crystal	symmetry	system	functional	remark	result	experiment
Y2La	P-6m2	-	DFT-PBEsol	-	cell volume per atom 32.4 Å3/atom	-
SnGe2Se3	P-3m1	-	DFT-PBE	-	cell volume per atom 24.3 Å3/atom	-
nitratine (NaNO3)	R-3c	-	DFT-PBE	-	cell volume per atom 13.1 Å3/atom	volume 12.48 Å³/atom (293 K, diffraction)
SnMg14Sb	Amm2	+2.4% (001) biaxial strain	PET-MAD-S 1.6 (machine-learned potential)	-	cell volume per atom 23.5 Å3/atom	-
otavite (CdCO3)	R-3c	-1.2% (10-10) biaxial strain	DFT-PBE	-	strain energy 1.561 meV per atom; ⟨σ_∥⟩ (tension positive) -1.499 GPa	-
GeSc2Te4	-	sheet	DFT-r2SCAN	doubtful: this method may have relaxed the cell to another structure than the given one	electron affinity χ 4.79 eV	-
rock-salt CsF	-	-	DFT-r2SCAN	without LO-TO splitting	highest phonon wavenumber at q = 0 (without LO–TO splitting) 124 cm⁻¹	CsF (Fm-3m): highest zone-centre phonon 127 cm⁻¹ (film, far-infrared transmission)
V7Ta3Ge6	P-62m	-	SevenNet-0 (machine-learned potential)	-	VRH shear modulus G 55.27 GPa; Hill Young's modulus E_H 150.2 GPa; elastic tensor component C11 277.4 GPa; elastic tensor component C12 149.9 GPa; elastic tensor component C13 126.4 GPa; elastic tensor component C33 244.3 GPa	-
ZnCd5S5Se	P3m1	-	Stillinger-Weber (force field)	-	frequency of the lowest Γ-point optical mode (negative values denote imaginary frequencies) 41.11 cm⁻¹	-
SrTiO3	I4/mcm	on the lattice of SrHfO3	PBEsol+U	-	calculated minimum direct energy gap 1.895 eV	unstrained SrTiO3 (I4/mcm): band gap 3.2 eV (single crystal, 4.2 K, spectroscopic ellipsometry)
ZnHgSTe	P3m1	under 4.5 GPa	Stillinger-Weber (force field)	-	cell volume per atom 24.7 Å3/atom	-
NiCl2	P-3m1	at 3 GPa	rev-vdW-DF2	-	ρ_calc 4.014 g/cm³; average nearest-neighbour interatomic distance 2.361 angstrom; minimum pair distance r_min around Ni sites 2.361 angstrom	NiCl2 (R-3m) at ambient pressure: density 3.51 g/cm³ (298 K)